DFT results

Q: What does DFT-PBEsol give for AgCu₇ in Fm-3m?
A: The electron-phonon resistivity at 300 K is 2.2 micro-ohm cm.

Q: What does optB88-vdW give for TiNbNi₂Zn₂ in P-3m1 (remark: doubtful: it includes the strain energy of another functional's geometry)?
A: The heat of formation is -0.29 eV/atom.

Q: What does sX-LDA give for NaKPdC₂ in P3m1?
A: The calculated bandgap is 1.97 eV.

Task: estimate the B1WC result for rutile-type SiO₂ (-3% [100] uniaxial strain, lateral dimensions fixed).
Answer: calculated bandgap 7.81 eV
When unstrained SiO2 (P42/mnm) is measured, the optical gap is 8.75 eV (single crystal, 290 K, optical absorption threshold).